Simulation summary

At the HSE06 level, tetragonal Mg₃ZnS₄ (space group P4/mmm) (6 GPa) shows a computed band gap of 2.2 eV.
According to MACE-MPA-0 (machine-learned potential), CsPbSnBr5 (space group Fmmm) has a lowest optical phonon at the zone centre (negative if imaginary) of -51.02 cm⁻¹.
According to RPBE, cubic MnTe (space group Fm-3m) ((111) biaxial strain, ε = +1%) (remark: not the ground state) has a density of states at the Fermi level of 0.484 states/eV per atom, a mean Fermi velocity of 5.029 10⁵ m/s, a spin polarisation near the Fermi level of 11.02 %, a largest spin moment on one atom of 4.431 μB, an energy relative to the unstrained cell of 1.060 meV/atom and a mean in-plane stress, positive in tension of 0.754 GPa. Experiment gives unstrained MnTe (NiAs type, P63/mmc) an ordered moment of 5 μB (for Mn).
According to PBE, Cr3Si-type Mo₃Si has a volume of 15 Å³/atom. In experiments on it, the volume is 14.61 Å³/atom (diffraction).
According to PBE, CrAgSi (space group Pnma) has a volume of 15 Å³/atom.
At the GW (G0W0@PBE) level, WMoSeTe3 (space group P3m1) (at 3 GPa) (remark: doubtful) shows a computed smallest direct gap of 1.129 eV.
At the PBE level, trigonal CdZnSSe (space group P3m1) shows a computed smallest direct gap of 0.696 eV. In experiments on Cd0.5Zn0.5S0.5Se0.5 (wurtzite, P63mc), the band gap is 2.45 eV (film, 300 K, optical transmission).
At the WC level, trigonal Ga₂AlN₃ (space group P3m1) ([1-100], [0001] shear strain component = +2.25%) shows a mean electron effective mass of 0.19 m_e.
At the PBE level, monoclinic Ge₃Si₅ (space group Cm) shows a hole mass (harmonic mean over directions) of 0.168 m_e.
At the SevenNet-0 (machine-learned potential) level, cubic BaCaSn₂O₆ (space group Fm-3m) shows a shear modulus (Hill average) of 81.23 GPa, a Young's modulus (Hill average) of 204.1 GPa, an elastic constant C11 of 259.1 GPa, an elastic constant C12 of 79.82 GPa, an elastic constant C44 of 76.07 GPa and a Poisson's ratio (Hill average) of 0.256.
At the r2SCAN level, trigonal Cd₃Hg₃Be₅ZnS₁₂ (space group P31m) shows a mean electron effective mass of 0.21 m_e.
At the LDA level, orthorhombic TiVO₄ (space group Cmmm) shows a density of states within about 0.2 eV of the Fermi level of 0.473 states/eV per atom, a spin polarisation near the Fermi level of 95.09 % and a largest spin moment on one atom of 0.997 μB.